Calculations on V2O5 in P6/mmm with hybrid DFT (HSE06) yield a theoretical lowest direct bandgap of 1.70 eV, a ρ of 2.62 g/cm^3 and an energy above the lowest-energy combination of other phases of 221 meV per atom. As measured, V2O5 (Pmmn) has a smallest direct gap of 2.3 eV (powder, diffuse reflectance). As measured, V2O5 (rhombic, Pmmn) has a density of 3.357 g/cm³ (291 K). With hybrid DFT (HSE06), we obtain for CsSbTe2Se2 in P-1 a theoretical lowest direct bandgap of 1.81 eV and a bandgap calculated with spin–orbit coupling (SOC) of 1.47 eV. With hybrid DFT (HSE06), we obtain for ordered SnSe0.75S0.25 in R-3m a theoretical lowest direct bandgap of 0.41 eV. As measured, SnSe0.75S0.25 (alloy, Pnma) has a band gap of 0.99 eV (77 K). Calculations on monoclinic cobalt metagermanate with r2SCAN+U yield a theoretical lowest direct bandgap of 2.15 eV. Calculations on InGaTe5 in I-4 with hybrid DFT (HSE06) yield a theoretical lowest direct bandgap of 1.54 eV. With hybrid DFT (HSE06), we obtain for Si5As2 in C2/m a theoretical lowest direct bandgap of 1.51 eV. With DFT (r2SCAN), we obtain for MgZn2O3 in Immm a theoretical lowest direct bandgap of 3.06 eV. Measurements on MgZn2O3 (alloy, P63mc) find a band gap of 3.99 eV (film, optical transmission). Calculations on Cu3Ge2Si3P6 in I-43m with hybrid DFT (HSE06) yield a theoretical lowest direct bandgap of 1.00 eV. With hybrid DFT (HSE06), we obtain for NaAsSe2 in Cc a theoretical lowest direct bandgap of 1.82 eV. When NaAsSe2 (Pc) is measured, the optical gap is 1.87 eV (roughly, from a Tauc plot that assumes a direct gap, at room temperature, by diffuse reflectance, on a powder). With hybrid DFT (HSE06), we obtain for SrGe8O2 in P-3m1 a theoretical lowest direct bandgap of 0.78 eV, a ρ of 5.06 g/cm^3 and an energy above the lowest-energy combination of other phases of 41 meV per atom. Calculations on LiHoMgWN4 in Pna21 with hybrid DFT (HSE06) (remark: 4f levels left out) yield a theoretical lowest direct bandgap of 4.28 eV and a bandgap calculated with spin–orbit coupling (SOC) of 3.86 eV. With r2SCAN0, we obtain for K2HfO3 in Cmcm a theoretical lowest direct bandgap of 6.18 eV, a ρ of 4.80 g/cm^3 and an energy above the lowest-energy combination of other phases of 18 meV per atom. Calculations on ZrWRe2N6 in Amm2 with hybrid DFT (HSE06) yield a theoretical lowest direct bandgap of 0.44 eV. Calculations on La3SbO3 in C2/c with hybrid DFT (HSE06) yield a theoretical lowest direct bandgap of 0.36 eV. Calculations on CrTiTaO6 in P42nm with hybrid DFT (HSE06) yield a theoretical lowest direct bandgap of 3.62 eV. With hybrid DFT (HSE06), we obtain for AgCdVO4 in Pnma a theoretical lowest direct bandgap of 3.63 eV.